r2SCAN+rVV10 run on BaGeSe₃ in No. 64 finished: formation energy = -1.2 eV per atom
DFT (r2SCAN) run on MgNi3H6 in R3 (remark: the crystal is unstable) finished: energy cost of H₂ loss = -0.15 eV per molecule
DFT (r2SCAN) run on Li₃AgCl₄ in No. 31 finished: computed bandgap energy = 4.2 eV
hybrid DFT (HSE06) run on trimagnesium dinitride in No. 206 finished: computed bandgap energy = 2.8 eV; vs lab value: band gap 2.8 eV
r2SCAN+U run on CdCrO(PO4) in C2/c finished: bulk elastic modulus = 123 GPa
DFT (r2SCAN) run on ZrTi₂ in No. 191 finished: max. atomic moment = 0.77 Bohr magnetons, magnetic polarization J = 0.00 T, Fermi-level spin polarization magnitude = 0.00 %, energy by which FM order is favored over the best competing order = -16 meV per magnetic atom
DFT (r2SCAN) run on Ti₄GaN₂ in No. 63 finished: magnetization M = 0.0 μB/atom
r2SCAN+rVV10 run on Ba2(O2)F2 in C2/m finished: bulk elastic modulus = 71 GPa
DFT (r2SCAN) run on Ca3Ni7C2 in R-3m finished: G = 52 GPa, Young modulus = 137 GPa
hybrid DFT (HSE06) run on strontium magnesium diphosphate in No. 14 finished: computed E_g^dir = 7.39 eV
hybrid DFT (HSE06) run on breyite (monocalcium silicate) in No. 2 finished: computed E_g^dir = 6.59 eV
QSGW with the vertex run on AlSiS in No. 166 finished: quasiparticle band gap from QSGW including vertex corrections = 1.80 eV, lowest direct QP bandgap (QSGW incl. vertex correction) = 2.50 eV
a Pourbaix diagram (r2SCAN, with tabulated energies of ions and oxides) run on pyrochlore Ca₂Ir₂O₇, pH: 0 finished: Gibbs free energy relative to the stable Pourbaix phases at 1.23 V and pH 0 = 0.32 eV per atom, fraction of atoms, not counting oxygen and hydrogen, that pass into solution or the gas phase at pH 0 and a potential of 1.23 V = 50 %, V(O-containing solid products)/V(parent) at pH 0, E = 1.23 V = 0.5
DFT (r2SCAN) run on ErMn₂Ge₂ in No. 139 (remark: 4f moments left out) finished: max. atomic moment = 3.48 Bohr magnetons, magnetic polarization J = 0.00 T, Fermi-level spin polarization magnitude = 0.00 %, energy by which FM order is favored over the best competing order = -50 meV per magnetic atom; vs lab value: ordered moment 7.7 μB (for Er, 4.2 K, neutron powder diffraction)
DFT (r2SCAN) run on MnFeGe in No. 164 finished: magnetization M = 0.6 μB/atom
DFT (r2SCAN) run on HfTi₂C₃ in No. 164 finished: cell volume per atom = 11 Å³/atom
DFT (r2SCAN) run on CaPtGa2 in Cmcm finished: formation energy = -0.9 eV per atom
DFT (r2SCAN) run on LaMn2Si2 in I4/mmm finished: cell volume per atom = 18 Å³/atom; vs lab value: volume 18.03 Å³/atom (diffraction)
DFT (r2SCAN) run on LuNiGa in No. 62 finished: formation energy = -0.7 eV per atom
DFT (r2SCAN) run on Fe3Ga2 in R-3m finished: magnetization M = 1.3 μB/atom
DFT (r2SCAN) run on Zn₂Sn₂SbP₃ in No. 5, (110) surface (remark: may be polar) finished: E_surf = 0.7 J/m^2
r2SCAN+DMFT at 600 K, paramagnetic run on copper(II) metavanadate in No. 2 finished: largest equal-time local moment ⟨m_z²⟩^(1/2) from dynamical mean-field theory (DMFT) = 0.93 Bohr magnetons, max. long-lived local moment m_z (DMFT, PM phase) = 0.80 Bohr magnetons
DFT (r2SCAN) run on double perovskite Rb₂NaInF₆ finished: cell volume per atom = 16 Å³/atom
hybrid DFT (HSE06) run on MgSiAsP in No. 24 finished: computed bandgap energy = 1.9 eV